Calculated properties

formula & symmetry & functional & result & experiment \\
\hline
CaCu₃Ge₄O₁₂ & Im3̄ & DFT-HSE06 & sizes of the largest moments within atomic spheres (Cu) 0.75 μB & ordered moment = 1.1 μB (polycrystal, for Cu, 5 K, SQUID saturation magnetization per Cu) \\
Fe2Pt2Cu3 & C2/m & DFT-r2SCAN & electrons per atom (filled shells, Fe 3d) 6.6; band centre from the Fermi level (filled shells, Fe 3d) -3.36 eV; electrons per atom (filled shells, Pt 5d) 9.1; band centre from the Fermi level (filled shells, Pt 5d) -3.81 eV; electrons per atom (filled shells, Cu 3d) 9.8; band centre from the Fermi level (filled shells, Cu 3d) -2.91 eV & - \\
Sc4PdPt5 & C2/m & DFT-r2SCAN & unscreened plasma energy of free electrons 3.67 eV; least unscreened plasma energy over polarisations 3.04 eV; lowest plasmon 11.35 eV; sunlight absorbed by an opaque piece 42 %; daylight through a 10 nm film 23 %; width of hyperbolic range 0.00 eV & - \\
La₂AuTe & R3̄m & r2SCAN+rVV10 & field gradient Vzz (La) -4.36 ×10²¹ V/m²; field gradient's asymmetry (La) 0.00; quadrupole coupling size (La) 21.7 MHz; highest NQR line (La) 4.66 MHz; field gradient Vzz (Te) 1.42 ×10²¹ V/m²; field gradient's asymmetry (Te) 0.00 & - \\